When YLaCa4Se6 in C2/m is calculated with PET-OMAD-S (machine-learned potential), the mean atomic volume is 25.1 Å^3/atom.

We ran SevenNet-0 (machine-learned potential) on In3ScO6 in R3 and found that its mean atomic volume is 13.0 Å^3/atom.

We ran PET-OMat-S+D3(BJ) (machine-learned potential) on Sr2AsBr in C2/m and found that its mean atomic volume is 32.2 Å^3/atom.

When Rb3K3TeS2Se3 in R3 is calculated with HISS, the mean atomic volume is 37.2 Å^3/atom.

We ran vdW-DF2 on tetragonal VLaO4 and found that its mean atomic volume is 16.3 Å^3/atom. In experiments on VLaO4 (P21/c), the volume is 13.90 Å³/atom (293 K, diffraction).

When ordered Mg1.5Zn0.5Si in Pn-3m is calculated with r²SCAN+D4, the mean atomic volume is 19.8 Å^3/atom.

When MgCaAsCl in R-3m is calculated with LDA+U, the mean atomic volume is 22.8 Å^3/atom.

When HfP2O6F2 in P-3m1 is calculated with HSE06+D3, the mean atomic volume is 13.9 Å^3/atom.

When ordered CaAuP0.5As0.5 in P3m1 (under 4 GPa pressure) is calculated with DFT-HSE06, the mean atomic volume is 20.5 Å^3/atom.

We ran PET-OMat-S (machine-learned potential) on In2S in C2/m and found that its mean atomic volume is 27.7 Å^3/atom.

We ran PET-OMat-S (machine-learned potential) on MoSc2Si5 in I4mm and found that its mean atomic volume is 15.5 Å^3/atom.

When Au2SbTe in Cm is calculated with DFT-HSE06, the mean atomic volume is 23.8 Å^3/atom.